First-principles data

GGA-PBEsol run on rhombohedral GaP in R3̄m, rhombohedral finished: elastic constant C33 = 188.8 GPa, elastic constant C44 = 45.94 GPa, Poisson's ratio (Hill average) = 0.225, Vickers hardness (empirical estimate) = 7.950 GPa, longitudinal speed of sound in a polycrystal = 5.982 km/s, transverse speed of sound in a polycrystal = 3.565 km/s [measured: GaP (F-43m): Poisson's ratio = 0.31 (single crystal), longitudinal speed of sound = 6.3 km/s, transverse speed of sound = 3.75 km/s; GaP (zincblende, F-43m): Knoop hardness = 945 kgf/mm²]
MACE-MPA-0 (machine-learned potential) run on tetragonal BaYAg₂O₅ in P4/mmm, tetragonal finished: shear modulus (Hill average) = 27.69 GPa, Young's modulus (Hill average) = 75.02 GPa, elastic constant C11 = 225.8 GPa, elastic constant C12 = 105.0 GPa, elastic constant C13 = 72.99 GPa, elastic constant C33 = 61.11 GPa
GGA-PBE run on chalcopyrite CuInS₂ in I4̄2d, tetragonal finished: volume = 21.9 Å³/atom [measured: volume = 21.22 Å³/atom (diffraction)]
r²SCAN run on monoclinic InCuO in C2/c, monoclinic, at 10 GPa finished: longest distance from O to its first shell of neighbours = 1.835 Å, change in volume = -15.68 %
GGA-PBEsol run on monoclinic In₃AlO₆ in Cm, monoclinic finished: theoretical smallest direct gap = 0.919 eV
rSCAN run on Au2PdIn in P4/mmm, -2% biaxial strain in the (001) plane finished: density of states within about 0.2 eV of the Fermi level = 0.382 states/eV per atom, mean Fermi velocity = 7.885 10⁵ m/s
MACE-MPA-0 (machine-learned potential) run on ZrZnSi in P-62m (remark: without LO-TO splitting) finished: highest zone-center phonon = 311 cm-1
GGA-PBEsol run on hexagonal Ag₄CuAl₅ in P6̄m2, hexagonal, at 4.5 GPa finished: change in volume = -3.661 %